Simulation summary

tetragonal Br2IRbSn (space group P4/mmm) was studied in PBE+D3(BJ), where its compression modulus equals 20 GPa.
hexagonal S2Zr (space group P63mc) was studied in PBE+D3(BJ), where its calculated lowest direct bandgap equals 1.447 eV.
Within DFT (r2SCAN), trigonal As2Ge2Te5 (space group P-3m1) ((0001) in-plane biaxial strain of +1%) is found to have a calculated lowest direct bandgap of 0.338 eV.
TaCuAl2 (space group I4/mmm) was studied in PET-OMAD-S (machine-learned potential) (remark: without LO-TO splitting), where its maximum zone-center phonon frequency (no LO-TO splitting) equals 336 cm⁻¹.
Within DFT (PBEsol), MnP-type AsFe ((100) in-plane biaxial strain of +1.5%) is found to have a magnetic moment per atom of 0.0 μB per atom.
B2 PtTi (space group Pm-3m) (pressure: 6 GPa) was studied in PW91+SOC, where its mean atomic volume equals 16 Å^3/atom. Measurements on PtTi (Pm-3m) at ambient pressure find a volume of 16.26 Å³/atom (diffraction).
Within SevenNet-l3i5 (machine-learned potential), LaLuAl2O6 (space group I-42m) (+2% biaxial strain in the (001) plane) is found to have a strain energy of 7.104 meV/atom and a mean in-plane stress (negative in compression) of 5.224 GPa.
monoclinic CoCuNi2 (space group P2/m) was studied in revPBE, where its magnetic moment per atom equals 0.7 μB per atom.
Within DFT (PBEsol), rhombohedral Ge5Sn4Zr (space group R3m) is found to have a DOS near E_F (about ±0.2 eV) of 0.223 states/eV per atom.
Within DFT (PBE), CaMgAsBr (space group Pmm2) (remark: doubtful: it relaxed to a cell whose proportions differ from the given one's by over 8%) is found to have a calculated lowest direct bandgap of 1.281 eV.
Within PET-MAD-S 1.6+D3(BJ) (machine-learned potential), orthorhombic NbO8TaY2 (space group C222) (+1.2% uniaxial strain parallel to [001]) is found to have a strain energy of 0.594 meV/atom and a uniaxial stress σ (positive in tension) of 1.157 GPa.
Within TPSS, rhombohedral Al2AsSb (space group R3m) ((11-20) in-plane biaxial strain of -2%) is found to have a strain energy of 8.463 meV/atom and a mean in-plane stress (negative in compression) of -2.562 GPa.
HfCo6Ge4Si2 (space group P-6m2) was studied in vdW-DF-cx, where its ΔE_f equals -0.4 eV/atom.
CsCl-type CoFe was studied in DFT (PBE), where its density equals 8.308 g/cm3, its average nearest-neighbor distance ⟨d_NN⟩ equals 2.461 Å, its lattice constant a equals 2.841 Å and its average nearest-neighbor distance at the 8-coordinate Fe site equals 2.461 Å. Experiment gives CoFe (Pm-3m) a density of 8.2 g/cm³ (wairauite) and a = 2.86 Å (wairauite).
Within revPBE, In2AlGaO6 (space group R3) (-2% biaxial strain in the (0001) plane) is found to have a strain energy of 11.33 meV/atom and a mean in-plane stress (negative in compression) of -8.175 GPa.
Within DFT (PBE), cubic Ag2InMg (space group Fm-3m) (in the MgAg2Cd lattice) is found to have an average nearest-neighbor distance ⟨d_NN⟩ of 2.909 Å and an average nearest-neighbor distance at the 8-coordinate In site of 2.909 Å.
monoclinic In2Mg5 (space group C2/m) ((100) biaxial strain, ε_∥ = +3%, ε_⊥ = 0) was studied in DFT (PBE), where its DOS near E_F (about ±0.4 eV) equals 0.374 states/eV per atom.
tetragonal HfO8TiZr2 (space group I-4) (+3% uniaxial strain parallel to [001]) was studied in PET-OMat-S (machine-learned potential), where its strain energy equals 6.955 meV/atom and its uniaxial stress σ (positive in tension) equals 6.223 GPa.
rhombohedral MgSSeZn (space group R3m) was studied in MACE-MPA-0 (machine-learned potential), where its mean atomic volume equals 24 Å^3/atom.
A sheet of TiPO3 was studied in DFT-LDA (remark: doubtful: it includes the strain energy of another functional's geometry), where its ΔE_f equals -2.2 eV/atom.
Within DFT (r2SCAN), orthorhombic FeMg3O8Si2 (space group Pmc21) (uniaxial ε_[010] = +2.25%, ε_⊥ = 0) is found to have a m_e* of 2.73 m₀.
trigonal CuPd5Sn6 (space group P-3m1) (in the Au5CuSn6 lattice) was studied in DFT-LDA, where its average nearest-neighbor distance ⟨d_NN⟩ equals 2.734 Å and its average nearest-neighbor distance at the 8-coordinate Pd site equals 2.786 Å.
InGaAsBi (space group R3m) was studied in r²SCAN+SOC, where its lowest zone-center optical phonon frequency (negative if imaginary) equals 37.71 cm⁻¹.
orthorhombic CrO6RbV (space group Imma) was studied in vdW-DF-C09 (remark: doubtful: it includes the strain energy of another functional's geometry), where its ΔE_f equals -2.2 eV/atom.